DFT results

When AgScBi2O7 [I-4m2] (at 2.5 GPa) is calculated with rVV10, the cell volume per atom is 15.4 Å3/atom.

We ran DFT-PBE on SnPSe3 [P21/c] (-2% uniaxial strain along [100]) and found that its lattice constant a is 6.815 Å, its cell parameter along the b axis is 7.904 Å, its lattice constant c is 12.04 Å, its calculated density is 4.759 g/cm³, its mean distance to the closest neighbouring atom is 2.351 Å and its shortest P–neighbor distance in the first coordination shell is 2.201 Å. Measurements on SnPSe3 (P21/c) find a = 6.808, b = 7.682, c = 11.667 Å (single crystal, 293 K, single-crystal X-ray diffraction, on the paper's own axes). Measurements on unstrained SnPSe3 (P21/c) find a density of 5.056 g/cm³ (single crystal, calculated from X-ray cell).

When TiNbRu2 [P4/mmm] is calculated with MACE-MPA-0 (machine-learned potential), the single-crystal elastic constant C44 is 57.52 GPa.

When Pb3F5I [Cmc2_1] is calculated with DFT-r2SCAN (remark: doubtful), the electron effective mass is 0.90 mₑ.

When ScGaN2 [P4/mmm] is calculated with DFT-PBEsol, the bulk modulus B0 is 211 GPa.

We ran DFT (LDA) on Ba3Pb3Nb4S16 [C2/m] (remark: doubtful: it includes the strain energy of another functional's geometry) and found that its E_f is -1.12 eV per atom.

We ran PET-OMat-S (machine-learned potential) on MgZn4Se3Te2 [R3m] and found that its Voigt–Reuss–Hill shear modulus is 20.60 GPa, its Young's modulus E in the Hill approximation is 53.91 GPa, its single-crystal elastic constant C11 is 80.40 GPa, its single-crystal elastic constant C12 is 32.52 GPa, its single-crystal elastic constant C13 is 27.84 GPa and its single-crystal elastic constant C33 is 84.74 GPa.

When O1-CoO2 is calculated with DFT-r2SCAN, the DOS within ~0.2 eV of EF is 0.648 states/eV per atom, the mean magnitude of the group velocity on the Fermi surface is 1.717 10⁵ m/s, the spin polarization near the Fermi level is -97.80 % and the maximum spin magnetic moment on a single atom is 0.716 Bohr magnetons.

When Hf2Sn2S7Se [Cm] is calculated with SevenNet-0 (machine-learned potential), the bulk modulus B0 is 35 GPa.

When In2GaSb3 [P3m1] is calculated with PET-MAD-S 1.6 (machine-learned potential), the Voigt–Reuss–Hill shear modulus is 23.10 GPa, the Young's modulus E in the Hill approximation is 59.00 GPa, the single-crystal elastic constant C11 is 78.25 GPa, the single-crystal elastic constant C12 is 28.13 GPa, the single-crystal elastic constant C13 is 24.47 GPa and the single-crystal elastic constant C33 is 86.98 GPa.

We ran DFT (LDA) on InGa2AlO6 [R3] (-2.25% strain applied along the [1-100] axis) and found that its lattice constant c is 13.59 Å, its calculated density is 6.387 g/cm³, its mean distance to the closest neighbouring atom is 1.910 Å, its shortest Ga–neighbor distance in the first coordination shell is 1.893 Å and its maximum first-shell bond length around gallium is 2.117 Å.

When La4TiCr2O12 [R-3] is calculated with PBE+U, the maximum spin magnetic moment on a single atom is 2.050 Bohr magnetons.

We ran DFT-r2SCAN on Heusler ScCu2In and found that its DOS within ~0.2 eV of EF is 0.350 states/eV per atom and its mean magnitude of the group velocity on the Fermi surface is 6.394 10⁵ m/s.

We ran SevenNet-l3i5 (machine-learned potential) on Co3NiAl2 [Amm2] and found that its E_f is -0.37 eV per atom.

We ran DFT-r2SCAN on HfGe2SiO8 [Pmmm] (at 7.5 GPa) and found that its computed lowest direct bandgap is 2.380 eV.

When HfTi5N6 [P-6m2] is calculated with LDA (VWN), the computed band gap is 0.00 eV.

We ran HSE03 on cubic BaTiO3 [Pm-3m] and found that its computed band gap is 2.83 eV. In experiments on it, the band gap is 3.41 eV (thermal gap from high-temperature equilibrium conductivity (above 600 C), conductivity minimum vs PO2).

When MgGa2As2 [R-3m] is calculated with WC, the DOS within ~0.2 eV of EF is 0.087 states/eV per atom.

When ordered GeS0.5Se0.5 [P2_1/m] (-0.8% strain applied along the [100] axis) is calculated with rev-vdW-DF2, the lattice constant a is 4.321 Å, the cell parameter along the b axis is 3.802 Å, the lattice constant c is 10.76 Å, the calculated density is 4.814 g/cm³, the mean distance to the closest neighbouring atom is 2.496 Å and the shortest S–neighbor distance in the first coordination shell is 2.450 Å.

We ran HSE06@PBE on ordered K0.5Na0.5H [P4/mmm] ([110], [001] shear strain component = +4.5%) and found that its computed lowest direct bandgap is 3.718 eV.

We ran PET-OMAD-S (machine-learned potential) on In5AlP5As [P3m1] (+1.6% strain applied along the [1-100] axis) and found that its cell volume per atom is 25.1 Å3/atom.

We ran PET-MAD-S 1.6 (machine-learned potential) on ordered AlP0.5As0.5 [P-4m2] (+2.4% equibiaxial strain in (001), other strain components zero) and found that its ΔE vs. the undeformed cell is 12.38 meV/atom and its mean in-plane normal stress in the tension-positive convention is 3.622 GPa.

When ScCu2AlO4 [P-3m1] is calculated with GW (G₀W₀@PBE), the computed lowest direct bandgap is 3.420 eV.

We ran GW (G₀W₀@PBE) on CsPbI2Br [P4/mmm] and found that its computed lowest direct bandgap is 1.983 eV.